Simulation summary

Formula	Symmetry	System	experimental value	Functional	Result
iron dibromide	Pbcn	-	FeBr2 (CdI2 type, P-3m1): ordered moment 4.4 μB (for Fe, extrapolated to 0 K); FeBr2 (P-3m1): saturation moment per atom 1.416 μB (in a saturating field, 4.2 K, magnetization above the metamagnetic transition at 3.15 T)	r2SCAN+U+rVV10	largest atomic moment 3.62 μB; magnetisation 0.00 T; lead of parallel spins over the best other order -31 meV per magnetic atom
ordered Sn0.75Ge0.25Te	R3m	-	-	r2SCAN+rVV10	density 6.32 g/cm³; energy above competing phases 20 meV/atom; cohesive energy 3.27 eV/atom
YCu3Sb3	P4/nmm	-	-	r2SCAN+rVV10	density 7.52 g/cm³; energy above competing phases 140 meV/atom; cohesive energy 3.86 eV/atom; states at Fermi level 0.30 per eV per atom
Gd2VO5	Pna2_1	-	-	r2SCAN+U	volume 13 Å³ per atom
cobalt dibromide	Pnma	(1 1 1) face	-	r2SCAN+rVV10	surface energy 0.4 J/m²
LaMg2GaO5	P-1	-	-	r²SCAN	calculated least direct gap 4.68 eV
MgZrAs2Se6	P-3m1	-	-	r2SCAN+rVV10	density 5.17 g/cm³; energy above competing phases 43 meV/atom; cohesive energy 3.81 eV/atom
ordered Na0.5Li1.5MoTcO6	Pn-3	-	-	r2SCAN+U	shear modulus 108 GPa; Young's modulus 264 GPa
Na4MnO4	P-1	-	-	r2SCAN+U	calculated least direct gap 1.15 eV
ScGaO3	C2/m	no spin	-	r²SCAN	density 4.59 g/cm³; cohesive energy 6.05 eV/atom
2H-tungsten(IV) telluride	P6_3/mmc	-	WTe2 (Pmn21): Young's modulus 149.1 GPa (monolayer)	r2SCAN+rVV10	shear modulus 32 GPa; Young's modulus 77 GPa
Ba3CS	P-1	compare: mixture	-	LDA against the same mixture relaxed again	energy in LDA above the mixture of its competing phases 56 meV per atom
Ca2PtHgAs2	Pmmn	-	-	r2SCAN+rVV10	net moment 0.0 μB per atom
Sr2Nb2O5	Cmcm	-	-	r²SCAN	energy above competing phases 37 meV/atom; cohesive energy 6.29 eV/atom
TiV8	P-3m1	-	-	PBEsol	volume 13 Å³ per atom
SmCo4B4	P42/n	-	-	r²SCAN	bulk modulus 207 GPa